Simulation summary

We ran DFT (PBEsol) on In2Al5 (space group C2/m) (+1% biaxial strain in the (100) plane, other dimensions held) and found that its DOS near E_F (about ±0.2 eV) is 0.391 states/eV per atom.

When Al2NP (space group P-4m2, tetragonal) is calculated with DFT (r2SCAN), the transverse acoustic velocity v_T in polycrystalline form is 5.074 km/s and the Debye temperature Θ_D from the average sound velocity is 686.8 K.

When In2Ga2P3As (space group Pmm2) is calculated with PET-MAD-S 1.6 (machine-learned potential), the volume per atom is 23.5 Å^3/atom.

We ran DFT (r2SCAN) on MoW7 (space group C2/m, monoclinic) (+1.2% (001) biaxial strain) and found that its DOS near E_F (about ±0.2 eV) is 0.433 states/eV per atom, its energy difference ΔE with respect to the unstrained lattice is 7.930 meV atom⁻¹ and its mean in-plane normal stress in the tension-positive convention is 6.410 GPa.

We ran MACE-MPA-0 (machine-learned potential) on Sn2SrCaO6 (space group Pmm2, orthorhombic) and found that its G_H is 70.07 GPa, its Hill Young's modulus E_H is 178.2 GPa, its ν_H is 0.271, its polycrystalline P-wave velocity is 6.351 km/s, its transverse acoustic velocity v_T in polycrystalline form is 3.558 km/s and its Debye temperature Θ_D from the average sound velocity is 491.1 K.

We ran PET-MAD-S 1.6 (machine-learned potential) on GaIn2S3 (space group Immm, orthorhombic) and found that its min. optical phonon freq. at Γ (imag. as negative) is -67.23 cm^-1.

When CrVB7C (space group Pm, monoclinic) (+2.25% (001) biaxial strain) is calculated with AM05, the volume per atom is 7.5 Å^3/atom.

We ran DFT (PBEsol) on CaNb2O6 (calcium metaniobate) (space group P42/mnm, tetragonal) and found that its electron effective mass m* is 1.26 m0.

We ran DFT-LDA on hcp Cd (space group P63/mmc) (at 2 GPa) and found that its min. optical phonon freq. at Γ (imag. as negative) is 44.58 cm^-1.

When Mg2BVO6 (space group R3, rhombohedral) (uniaxial strain ε = -4.5% along [11-20]) is calculated with DFT (PBEsol), the calculated E_g^dir is 3.025 eV.

We ran GW (G₀W₀@PBE) on hexagonal gallium nitride (+2% (0001) biaxial strain) and found that its calculated electronic band gap is 2.80 eV. Experimentally, unstrained GaN (2H, P63mc) has a band gap of 3.4 eV.

When NiPtCs4H4 (space group P4/mmm, tetragonal) is calculated with DFT (PBEsol), the volume per atom is 24.4 Å^3/atom.

We ran DFT (PBE) on FeCl2 (ferrous chloride) (space group P42/mnm, tetragonal) (-0.8% (001) biaxial strain) (remark: not the ground state; doubtful) and found that its DOS near E_F (about ±0.2 eV) is 1.188 states/eV per atom and its energy difference ΔE with respect to the unstrained lattice is 0.299 meV atom⁻¹.

When WFe3O6 (space group P-1, triclinic) is calculated with PBE+U, the net magnetization is 0.00 Bohr magnetons per atom.

We ran rev-vdW-DF2 on ReMoS4 (space group P-6m2, hexagonal) and found that its volume per atom is 17.7 Å^3/atom.

When rocksalt scandium nitride (space group Fm-3m, cubic) is calculated with DFT (r2SCAN), the K_0 is 213 GPa. As measured, it has a bulk modulus of 221 GPa (powder, synchrotron XRD in a diamond anvil cell to 53.9 GPa).